## Zn4CsP3 in R-3m
HSE06 hybrid DFT results
calculated smallest direct band-gap energy E_g,dir: 1.30 eV

## CsSb2Se4 in P-1
HSE06 hybrid DFT results
calculated smallest direct band-gap energy E_g,dir: 2.08 eV

## SrCs2I2Cl2 in I4/mmm
HSE06 hybrid DFT results
calculated smallest direct band-gap energy E_g,dir: 5.26 eV

## AgNaF6 in R-3
HSE06 hybrid DFT results
calculated smallest direct band-gap energy E_g,dir: 3.69 eV

## Sb2AsSe2 in C2/m
r2SCAN+rVV10 results
calculated smallest direct band-gap energy E_g,dir: 0.27 eV

## RbCr2F6 in P21/c
r2SCAN+U results
calculated smallest direct band-gap energy E_g,dir: 0.71 eV

## ordered Na0.25Li0.75Cl in Pm-3m
r2SCAN0 results
calculated smallest direct band-gap energy E_g,dir: 8.56 eV
ρ_calc: 2.12 g/cm^3
formation energy with respect to competing phases: 30 meV per atom

## monoclinic NaN3
HSE06 hybrid DFT results
calculated smallest direct band-gap energy E_g,dir: 5.87 eV

## RbClO4 in I41/amd
GGA-PBE results
calculated smallest direct band-gap energy E_g,dir: 5.27 eV

## perovskite ScLaO3
HSE06 hybrid DFT results
calculated smallest direct band-gap energy E_g,dir: 5.87 eV
ρ_calc: 5.81 g/cm^3
formation energy with respect to competing phases: -43 meV per atom
experimental value: band gap 6.0 eV (onset of optical conductivity), density 5.786 g/cm³ (perovskite, from unit-cell volume)

## AuRbBr2 in I4/mcm
HSE06 hybrid DFT results
calculated smallest direct band-gap energy E_g,dir: 4.30 eV

## LuZnScTe4 in Imma
HSE06 hybrid DFT results
calculated smallest direct band-gap energy E_g,dir: 0.23 eV

## Li4SiO4 in P-43n
HSE06 hybrid DFT results
calculated smallest direct band-gap energy E_g,dir: 7.57 eV
ρ_calc: 2.49 g/cm^3
formation energy with respect to competing phases: 75 meV per atom
experimental value: Li4SiO4 (orthorhombic): density 2.39 g/cm³ (299 K)

## MnKF4 in C2/m
r2SCAN+U+rVV10 results
calculated smallest direct band-gap energy E_g,dir: 2.55 eV

## Ba2MnF6 in I4/mmm
HSE06 hybrid DFT results
calculated smallest direct band-gap energy E_g,dir: 5.15 eV
ρ_calc: 5.09 g/cm^3

## Au2K3O4 in Cmcm
r2SCAN meta-GGA results
calculated smallest direct band-gap energy E_g,dir: 1.01 eV